Computed values

formula, symmetry, measured, method, cell volume per atom [A^3/atom]
Sn₂SrO₃, Pcca, -, r²SCAN+rVV10, 23
KCuZrTe3, Pnma, -, DFT (r2SCAN), 30
Sc₃KSe₄, P6₃/mmc, -, DFT (r2SCAN), 23
Co₈MnY₃, R3̄m, -, DFT (r2SCAN), 15
Zn₂Cr₅P₆O₂₄, P1̄, -, r²SCAN+rVV10, 11
Sc4AsTe3, Pm-3m, -, DFT (r2SCAN), 24
GeO₂, Fdd2, GeO2 (P42/mnm): volume 9.26 Å³/atom (diffraction), r²SCAN+rVV10, 15
Ga4SbP3, Amm2, -, r²SCAN+rVV10, 22